TiRhGa (space group P-62m)
functional: r2SCAN
CIELAB lightness L*: 81
CIELAB red-green coordinate a*: -5
CIELAB b* (+ yellow, − blue): 5
chroma C*: 7

BaHfCl6 (space group C2/c)
functional: r²SCAN+rVV10
mean atomic volume: 28.3 Å^3/atom

Ag5VS4Cl2 (space group Amm2)
functional: r²SCAN shifted to the HSE06 gap
a-axis refractive index at 589 nm: 3.64
refractive index n along [010] at λ = 589 nm: 3.21
refractive index n_c at 589 nm: 3.78

CaCoC2 (space group Cc)
functional: r2SCAN
μ_0M_s: 0.23 T
Fermi-level spin polarization: -98 %

CsTlPaBr6 (space group P-31c)
functional: r²SCAN+rVV10
VB1–VB2 splitting in the spin channel of the VBM: 0.00 eV
absolute VBM↑–VBM↓ separation: 2.07 eV

Pd14AgSe (space group Amm2)
functional: r2SCAN
net magnetization: 0.21 μB/atom

Ca2PtAuAl4 (space group Amm2)
functional: r2SCAN
wavelength of the reflectance dip: 610 nm
minimum reflectance of the dip: 46 %

La3PdSi2 (space group Pnma)
functional: r2SCAN
average QTAIM atomic volume of La: 25.5 Å3
average QTAIM atomic volume of Pd: 23.3 Å3
average QTAIM atomic volume of Si: 31.0 Å3

α-MnTe (space group P6_3/mmc)
functional: r2SCAN
electron effective mass: 0.80 m₀

Fe4Ru8Ga3Ge (space group R-3m)
functional: r2SCAN
d ln μ/d ln V of the magnetic moment μ: 0.70
K: 238 GPa

C15 LaRh2 (space group Fd-3m)
functional: r2SCAN
shear elastic modulus: 45.2 GPa
Young's modulus (Y): 123 GPa
Poisson ratio (ν): 0.36
theoretical density: 10.2 g/cc
K: 146 GPa
A_U: 0.68

Cs2Te5 (space group Cmcm)
functional: r²SCAN+rVV10
bulk modulus: 17 GPa

Nb3Mn8Ga (space group P3m1)
functional: r2SCAN
Fermi-level density of states: 0.76 per eV per atom

La3Ag2Zn2Si4 (space group Immm)
functional: r2SCAN
distance between nearest silicon atoms: 2.38 angstrom
first-neighbor distance r(Zn–Si): 2.39 angstrom
first-neighbor distance r(Ag–Si): 2.61 angstrom
first-neighbor distance r(La–Zn): 3.22 angstrom
first-neighbor distance r(La–Si): 3.24 angstrom

La4MgRu2 (space group P1)
functional: r2SCAN
ρλ product along the least favorable axis: 61.6 ×10⁻¹⁶ Ω m²

MgMn8Si10O30 (space group P1)
functional: r²SCAN+U
mean Bader effective charge Q_B of Mg: 1.78 e
mean Bader effective charge Q_B of Mn: 1.66 e
mean Bader effective charge Q_B of Si: 3.33 e
mean Bader effective charge Q_B of O: -1.61 e

BaPdAuGa2 (space group P4/nmm)
functional: r2SCAN
450 nm reflectance: 55 %
550 nm reflectance: 69 %
633 nm reflectance: 70 %
650 nm reflectance: 70 %

K2ZnBr4 (space group P2_1)
functional: r²SCAN+rVV10
principal EFG component V_zz at the Zn site: 0.76 ×10²¹ V/m²
asymmetry parameter of the electric field gradient at Zn: 0.40
Zn quadrupolar coupling constant C_Q (absolute value): 2.24 MHz
highest-frequency Zn NQR line: 0.651 MHz

MnNiRuSn (space group F-43m)
functional: r²SCAN + spin-orbit coupling
orbital moment per Mn atom (M ∥ a): 0.016 Bohr magnetons
orbital moment per Ni atom (M ∥ a): 0.035 Bohr magnetons
orbital moment per Ru atom (M ∥ a): -0.010 Bohr magnetons

AgAuC4S4O12F12 (space group C2/c)
functional: r²SCAN + spin-orbit coupling
SOC-induced valence-band spin splitting: 0.00 meV
spin-splitting coefficient α_VB: 0.00 eV Å
spin splitting Δ_CB: 0.00 meV
conduction band spin splitting parameter α_c: 0.00 eV Å

Ni14PtSn (space group Amm2)
functional: r2SCAN
site-resolved magnetic moment (Pt): 0.17 Bohr magnetons

Mg4Ir2GaSi (space group P-6m2)
functional: r2SCAN
average QTAIM atomic volume of Mg: 6.3 Å3
average QTAIM atomic volume of Ir: 37.3 Å3
average QTAIM atomic volume of Ga: 17.9 Å3
average QTAIM atomic volume of Si: 18.6 Å3

Sc2NbGa3 (space group Cmmm)
functional: r2SCAN
per-atom electron population of the occupied Ga(4p) states: 2.3
barycentre of the filled part of the Ga 4p band referenced to the Fermi energy: -2.92 eV

AlTiW2O8 (space group P-1)
functional: r²SCAN+U
mean atomic volume: 10.5 Å^3/atom

SrCa2Sb2 (space group P-3m1)
functional: r²SCAN+rVV10
hydrostatic pressure coefficient of the energy gap: -63.8 meV/GPa
calculated dE_g/d ln V: 2.10 eV
calculated logarithmic volume derivative of the minimum direct bandgap: -0.20 eV
K: 32.9 GPa

Fe2RhPd (space group P4/mmm)
functional: r2SCAN
net magnetization: 1.98 μB/atom

Zr3Co2RuGa3 (space group P-62m)
functional: r2SCAN
mean atomic volume: 15.9 Å^3/atom

ScTiNiIr (space group F-43m)
functional: r2SCAN
unscreened Drude plasma frequency ħω_p: 2.67 eV
energy of the lowest plasmon mode: 14.37 eV
plasmonic quality factor −ε_1/ε_2 at 633 nm: 0.00
solar-weighted absorptance of an optically thick sample: 44 %
luminous transmittance T_lum for a 10 nm thin film: 34 %
average interband ε₂ between 800 and 2500 nm: 47

MgAgZn3 (space group P21/m)
functional: r2SCAN
CIELAB lightness L*: 88
CIELAB red-green coordinate a*: -1
CIELAB b* (+ yellow, − blue): -1
chroma C*: 2

HfCu2Ga3 (space group Cmmm)
functional: r2SCAN
absorption cross section per unit volume of a small sphere in water from 400 to 700 nm: 13 μm²/μm³
absorption cross section per unit volume of a small sphere in water from 700 to 1350 nm: 5.9 μm²/μm³

C8H7BaNO5 (space group P-1)
functional: r²SCAN+rVV10
mean atomic volume: 10.0 Å^3/atom
experimental value: volume = 10.49 Å³/atom (295 K, diffraction)

cotunnite SrF2
functional: r2SCAN
average QTAIM atomic volume of Sr: 15.8 Å3
average QTAIM atomic volume of F: 14.1 Å3